Calculated properties

Compound  Space group  Method  Modulus of elasticity in shear [GPa]  Young's modulus [GPa]  lab value
hexagonal WRh3  P6_3/mmc, no. 194  r2SCAN meta-GGA  148  383  -
Ta2NbOs  Fm-3m  r2SCAN meta-GGA  108  284  -
trigonal TlNb6Te8  P-3, no. 147  r2SCAN meta-GGA  43  106  -
orthorhombic YRhCd2  Cmcm, no. 63  r2SCAN meta-GGA  27  73  -
chalcopyrite MgSiN2  -  r2SCAN meta-GGA  107  269  MgSiN2 (Pna21): shear modulus 113 GPa (powder), Young's modulus 281 GPa (ceramic)
tetragonal Fe5B3  I4/mcm, no. 140  r2SCAN meta-GGA  150  369  -
Co7NiSi16  Fm-3m  r2SCAN meta-GGA  81  214  -
tetragonal Rh2HfGa  I4/mmm, no. 139  r2SCAN meta-GGA  84  223  -
triclinic Bi5CoFe4O15  P1, no. 1  r2SCAN meta-GGA  27  72  -
1T-TiTe2  P-3m1  r²SCAN+rVV10  21  50  -
Ti16GaSi31  C2  r2SCAN meta-GGA  120  283  -
tetragonal V3Mn2Ru  P4/mmm, no. 123  r2SCAN meta-GGA  94  222  -